[PBEsol] double perovskite LiLa2RuO6, +1.2% isotropic strain within the (001) plane: largest local magnetic moment (spin contribution) = 1.867 μB, median ħω of optical transitions = 5.859 eV, E(ε) − E(0) = 1.589 meV atom⁻¹, average in-plane stress (σ_xx + σ_yy)/2 (tensile > 0) = 2.041 GPa [experiment: unstrained LiLa2RuO6 (P21/c): ordered moment 2.2 μB (for Ru, give or take 0.2, by neutron diffraction)]
[PBE0-1/3] Mg4VO5 (space group I4/m), up-up-down spin configuration: largest local magnetic moment (spin contribution) = 2.643 μB, energy relative to the ferromagnetically initialized solution = -24.18 meV per V atom